Lu2Si2S7 [C2/m] / SevenNet-0 (machine-learned potential) / mean atomic volume: 24.2 A^3/atom
HfZrAg<sub>4</sub> [Immm] / DFT-PBEsol / mean atomic volume: 17.9 A^3/atom
Ni<sub>2</sub>AgCu<sub>5</sub> [Pmm2], -1% strain applied along the [100] axis / hybrid DFT (HSE06) / mean atomic volume: 12.2 A^3/atom
D019 WCo<sub>3</sub> [P6<sub>3</sub>/mmc], (0001) biaxial strain, ε = +1.2% / DFT-PBEsol / mean atomic volume: 11.3 A^3/atom [observed: unstrained WCo3 (P63/mmc): volume = 11.69 Å³/atom (diffraction)]
Ti<sub>3</sub>Te<sub>4</sub> [R-3], (0001) biaxial strain, ε = +2% / r2SCAN+D3(BJ)-ATM / mean atomic volume: 28.4 A^3/atom
Ga<sub>2</sub>B<sub>2</sub>N<sub>3</sub>As [R3m] / DFT (r2SCAN) / mean atomic volume: 10.7 A^3/atom
RuNiCu<sub>5</sub>Al [Pmm2] / DFT (r2SCAN) / mean atomic volume: 11.9 A^3/atom
PdCu<sub>2</sub>Zn<sub>2</sub> [R-3m] / DFT-PBEsol / mean atomic volume: 12.8 A^3/atom
Ba<sub>2</sub>FeCu<sub>3</sub>Ga<sub>10</sub> [Cm], external pressure of 5 GPa / PET-OMAD-S (machine-learned potential) / mean atomic volume: 17.0 A^3/atom
ZrRu5Si4 [P4/mmm] / DFT (r2SCAN) / mean atomic volume: 13.3 A^3/atom
Ca<sub>2</sub>BiSbO<sub>6</sub> [C2/m] / LAK / mean atomic volume: 14.2 A^3/atom
TiCo<sub>5</sub> [Cm], (010) biaxial strain, ε = -0.75% / EAM (force field) / mean atomic volume: 12.1 A^3/atom
Y<sub>2</sub>Hf<sub>3</sub>ZrRh<sub>6</sub> [I4mm] / DFT-PBEsol / mean atomic volume: 18.0 A^3/atom
Y<sub>2</sub>Sc<sub>2</sub>InN<sub>5</sub> [Imm2] / DFT-PBEsol / mean atomic volume: 12.7 A^3/atom
WZrSTe<sub>3</sub> [P3m1] / DFT (LDA) / mean atomic volume: 23.3 A^3/atom
Sr<sub>2</sub>PtAuIn<sub>12</sub> [I4/mmm] / DFT (r2SCAN) / mean atomic volume: 26.4 A^3/atom